DFT results

crystal, space group, case, theory, remark, formation energy per atom [eV atom⁻¹], measured
TaWSn2S8, Pmm2, -, r2SCAN+D3(BJ), -, -0.54, -
Mg2PbP2, P-4m2, -, LDA, -, -0.27, -
Ba2BiTaO6, P4/mmm, -, PBE, -, -2.35, -
ZrTaC2 (zirconium tantalum carbide), "Imma, no. 74", -, PBEsol, -, -0.84, -
LiCuHBr, R3m, -, PET-MAD-S 1.6 (machine-learned potential), -, -0.54, -
In4PAs2Sb, "Cm, no. 8", -, optB86b-vdW, doubtful: it includes the strain energy of another functional's geometry, -0.13, -
In4GaAlP6 (indium gallium aluminum phosphide), "Cm, no. 8", -, PBEsol, -, -0.28, -
intermetallic Zr2Fe3Ga, "P63/mmc, no. 194", -, PBE, -, -0.39, -
SbAlP2, "R3m, no. 160", -, BLYP, doubtful: it includes the strain energy of another functional's geometry, -0.23, -
InAl3O6 (indium aluminum oxide), "R-3, no. 148", "R-3 chemical order, 12% hetero-pairs", LDA, doubtful: it includes the strain energy of another functional's geometry, -3.12, -
cubic KTaO3, -, -, PBEsol, doubtful: it includes the strain energy of another functional's geometry, -2.71, "formation enthalpy = -1408 kJ/mol (perovskite, powder, calorimetry)"
Ti3Ta3Al2C4 (titanium tantalum aluminum carbide), "P3m1, no. 156", -, PBEsol, -, -0.80, -
In2NP, "P-6m2, no. 187", -, RPBE, doubtful: it includes the strain energy of another functional's geometry, 0.61, -
K2NiAs2 (potassium nickel arsenide), "Cmcm, no. 63", -, PW91, doubtful: it includes the strain energy of another functional's geometry, -0.41, -
Ta4WHfC6 (tantalum tungsten hafnium carbide), "P3m1, no. 156", -, PBE, -, -0.58, -
WTaNbC3 (tungsten tantalum niobium carbide), "P3m1, no. 156", -, PBE, doubtful: it includes the strain energy of another functional's geometry, -0.36, -